First-principles data

| compound | space group | system | theory | remark | result | experiment |
|---|---|---|---|---|---|---|
| tetragonal MgZrSb(100) slab | P4/nmm, tetragonal | slab thickness = 10.8 Å | HSE12+SOC | - | density of states within about 0.2 eV of the Fermi energy 0.295 states/eV per atom | - |
| hexagonal SrAg$_{3}$Ga$_{2}$ | P6/mmm, hexagonal | substitutional tin on the gallium site, 1-in-12 replacement | MACE-MPA-0 (machine-learned potential) | - | substitutional energy 0.2 eV | - |
| rhombohedral SrRuIr$_{2}$Ga$_{4}$ | R$\bar{3}$m, rhombohedral | substitutional sodium on the strontium site, 1-in-4 replacement | DFT (PBEsol) | - | density of states within about 0.4 eV of the Fermi energy 0.415 states/eV per atom | - |
| triclinic CaRhAl$_{11}$ | P$\bar{1}$, triclinic | neutral calcium on the aluminum site (next to 10 Al), 26-atom host supercell, chemical potentials taken from the elemental phases | PET-MAD-S 1.6 (machine-learned potential) | - | ΔE$_{f}$ 1.4 eV | - |
| orthorhombic In$_{3}$AlPSb$_{3}$ | Pmm2, orthorhombic | - | DFT-LDA | - | calculated HOMO-LUMO energy gap ΔE$_{HL}$ 0.029 eV | - |
| monoclinic GaAl$_{4}$PAs$_{4}$(010) slab | Cm, monoclinic | slab thickness = 8.0 Å | DFT (r2SCAN) | - | E$_{vac}$ − E$_{VBM}$ 5.6 eV | - |
| tetragonal NbZnGa | P4/nmm, tetragonal | - | hybrid DFT (HSE06) | - | density of states within about 0.2 eV of the Fermi energy 0.172 states/eV per atom | - |
| monoclinic Sb$_{2}$SeTe$_{2}$ | P2/m, monoclinic | - | rev-vdW-DF2 | - | atomic volume 31 Å³/atom | Sb2SeTe2 (R-3m): volume 30.32 Å³/atom (302 K, diffraction) |
| Zr6Al2P | P-62m | - | DFT (PBEsol) | - | calculated electronic band gap 0.0 eV | - |
| CaIrSn | P31m | Ga substituting for Sn, 1 in 9 | DFT (r2SCAN) | - | density of states within about 0.4 eV of the Fermi energy 0.453 states/eV per atom | - |
| monoclinic Sc$_{8}$C$_{2}$N$_{3}$ | C2/m, monoclinic | substitutional silicon on the carbon site, 1-in-4 replacement | DFT (PBEsol) | doubtful: the average over energy may be far from the value at the Fermi level itself, and can even change the other way | density of states within about 0.4 eV of the Fermi energy 0.624 states/eV per atom | - |
| ScHfN2 | P4/mmm | Zr substituting for Hf, 1 in 8 | hybrid DFT (HSE06) | - | substitutional energy -0.1 eV | - |
| tetragonal germanium dioxide | - | substitutional rhodium on the germanium site, 1-in-8 replacement | DFT (PBEsol) | - | substitutional energy 3.1 eV | - |
| tetragonal SrIr$_{2}$As$_{2}$(100) slab | I4/mmm, tetragonal | slab thickness = 6.1 Å | TM | - | density of states within about 0.2 eV of the Fermi energy 0.547 states/eV per atom | - |
| K2Sn4Se5S3 | P1 | - | DFT (r2SCAN) | - | average electron effective mass 0.64 mₑ | - |
| TaRh | Pmma | - | WC | - | density of states within about 0.4 eV of the Fermi energy 0.832 states/eV per atom | - |
| AgInSe2 | Pna21 | (010) surface, 8.5 Å film | TASK | - | E$_{vac}$ − E$_{VBM}$ 5.7 eV | - |
| triclinic Zr$_{6}$B$_{2}$CS$_{3}$ | P$\bar{1}$, triclinic | neutral hydrogen interstitial, 36-atom host supercell, chemical potentials taken from the elemental phases | DFT (r2SCAN) | - | ΔE$_{f}$ 0.2 eV | - |
| rhombohedral UNi$_{4}$Pt | R3m, rhombohedral | - | HISS | - | density of states within about 0.4 eV of the Fermi energy 0.549 states/eV per atom | - |
| hexagonal NaIBr$_{2}$(11$\bar{2}$0) slab | P6$_{3}$/mmc, hexagonal | slab thickness = 4.6 Å | DFT (PBEsol) | - | E$_{vac}$ − E$_{VBM}$ 6.5 eV | - |
| monoclinic Ba$_{4}$SnGeBi$_{4}$ | Cm, monoclinic | - | DFT (PBEsol) | - | atomic volume 37 Å³/atom | - |
| tetragonal LaUAs$_{2}$ | P4/mmm, tetragonal | - | SevenNet-0 (machine-learned potential) | - | shear modulus (VRH average) 30.28 GPa; Hill Young's modulus E$_{H}$ 78.93 GPa; c$_{11}$ 104.7 GPa; c$_{12}$ 77.80 GPa; c$_{13}$ 18.67 GPa; c$_{33}$ 161.8 GPa | - |
| monoclinic Ta$_{3}$V$_{3}$O$_{13}$ | Cm, monoclinic | substitutional nitrogen on the oxygen site (site 12 of 13), 1-in-26 replacement | sX-LDA | doubtful: the cells may differ in a second way, such as a distortion that only some of them made, so their differences needn't come from the stated change | calculated maximum gap around the Fermi energy 2.836 eV; calculated HOMO-LUMO energy gap ΔE$_{HL}$ 2.836 eV | - |
| GaPSe4 | P-42c | Cl substituting for Se, 1 in 32 | N12 | - | total spin magnetic moment of the cell 1 μB; maximum local spin moment 0.196 μB | - |